Calculated properties

When YSbO2S (P3m1) is calculated with TASK, the mean electron effective mass is 0.59 m_e.

When ordered Al0.5Ga0.5OCl (Pmm2) is calculated with rVV10, the bulk modulus is 49 GPa.

We ran r2SCAN on Pb5Sn3 (R3m) and found that its formation energy is 0.1 eV/atom.

We ran PBEsol on SnCaN2O8 (C2/m) (remark: doubtful) and found that its hole mass (harmonic mean over directions) is 1.761 m_e.

We ran r2SCAN on Ca2ScWS3O3 (P1) and found that its formation energy is -2.3 eV/atom.

When GaAuZr2 (Cmmm) is calculated with r2SCAN, the density is 9.743 g/cm³, the mean distance to the nearest neighbour is 2.972 Å, the lattice constant a is 5.951 Å, the lattice constant b is 8.086 Å, the lattice constant c is 3.181 Å and the mean distance from the Ga site to its 12 nearest neighbours is 3.007 Å.

We ran PBEsol on CrTi4C4 (I4/m) and found that its formation energy is -0.7 eV/atom.

We ran TM on AlHf4B2Te (P-6m2) and found that its volume is 18 Å³/atom.

When ordered Al1.75In0.25O3 (Pm) is calculated with r2SCAN (remark: doubtful: two programs disagree under PBEsol), the lattice constant c is 14.40 Å.

We ran PBEsol on AuNaRb3ICl2 (Pm) ([100]–[010] shear strain: +2.25%) and found that its energy relative to the unstrained cell is 0.333 meV/atom and its shear stress is 0.132 GPa.

When ordered Cd0.25Zn0.75S0.25Se0.75 (P3m1) (constrained to the MgZn3SSe3 lattice) is calculated with r2SCAN+D4, the calculated band gap is 1.5 eV.

When BaF2 (P-62m) is calculated with r2SCAN, the calculated band gap is 7.1 eV. Measurements on BaF2 (cubic fluorite, Fm-3m) find a band gap of 11.0 eV.

We ran PBEsol on Ca2CdAs2 (Cmc21) and found that its volume is 25 Å³/atom. Experimentally, it has a volume of 25.44 Å³/atom (296 K, diffraction).

We ran GFN1-xTB (tight binding) on zinc-blende boron phosphide and found that its volume is 12 Å³/atom. Experiment gives it a volume of 11.68 Å³/atom (diffraction).

We ran PET-OMat-S (machine-learned potential) on CeCoGe3 (I4mm) (+1% uniaxial strain along [100], other dimensions held) and found that its lowest optical phonon at the zone centre (negative if imaginary) is 93.31 cm⁻¹.

When Fe2CaSi2 (I4/mmm) ([100] axis strained uniaxially by -1%) is calculated with PET-OMat-S (machine-learned potential) (remark: without LO-TO splitting), the highest zone-center phonon frequency is 398 cm-1.

We ran OFR2 on Pb3SnS8 (R-3) (remark: doubtful: the gap is so narrow that the bands may be inverted) and found that its mean electron effective mass is 0.72 m_e.

When Au (Fm-3m) is calculated with optB86b-vdW, the calculated band gap is 0.0 eV. Experimentally, it has a band gap of 0 eV (a metal, no gap).

We ran DD-r2SCANH+SOC on PtSn2HfS8 (C2/m) ((100) plane strained biaxially by +3%, remaining dimensions unchanged) and found that its calculated smallest direct gap is 1.954 eV.

When beta-SrCN2 (R-3m) (at 4 GPa) is calculated with PBEsol, the volume is 16 Å³/atom. In experiments on SrCN2 (R-3m) at ambient pressure, the volume is 17.12 Å³/atom (293 K, diffraction).

When Na2H4O2BrI (Pmm2) is calculated with PBEsol, the shear modulus (Hill average) is 7.66 GPa, the Young's modulus (Hill average) is 20.16 GPa, the highest zone-centre vibration of the computed cell is 3387 cm⁻¹, the Poisson's ratio (Hill average) is 0.317, the longitudinal speed of sound in a polycrystal is 3.190 km/s and the transverse speed of sound in a polycrystal is 1.652 km/s.

When Hf2CS (R3m) is calculated with LDA, the volume is 14 Å³/atom.

When MgGa2Ge2 (I4/mmm) is calculated with r2SCAN+SOC, the formation energy is 0.2 eV/atom.

When cubic perovskite BaMoO3 (Pm-3m) (-1% uniaxial strain along [111]) is calculated with r2SCAN (remark: without LO-TO splitting), the highest zone-center phonon frequency is 540 cm-1.

We ran PBEsol on Ru2ZnMo3V6 (Immm) and found that its formation energy is -0.2 eV/atom.

When In2AgLiS4 (I-4) is calculated with WC, the volume is 23 Å³/atom.

We ran rSCAN on chalcopyrite copper gallium sulfide (I-42d) and found that its volume is 19 Å³/atom. When it is measured, the volume is 18.75 Å³/atom (diffraction).

When hexagonal lanthanum oxide (P-3m1) ([0001]–[11-20] shear strain: +3.6%) is calculated with DD-PBE0, the calculated smallest direct gap is 5.833 eV. Measurements on La2O3 (C-form, Ia-3) find an optical gap of 5.6 eV (film, onset of strong absorption, UV absorption edge).

We ran HSE06 on PbV5 (Cmmm) (remark: without LO-TO splitting) and found that its highest zone-center phonon frequency is 327 cm-1.

We ran PBEsol on Ta3GeC (Cmcm) and found that its lowest optical phonon at the zone centre (negative if imaginary) is 83.03 cm⁻¹.

We ran PBEsol on BaCO3 (Ama2) and found that its lowest optical phonon at the zone centre (negative if imaginary) is 35.04 cm⁻¹.

We ran PBEsol on TiMg6O8 (Fm-3m) ([001] axis strained uniaxially by +1.5%) and found that its calculated band gap is 3.6 eV.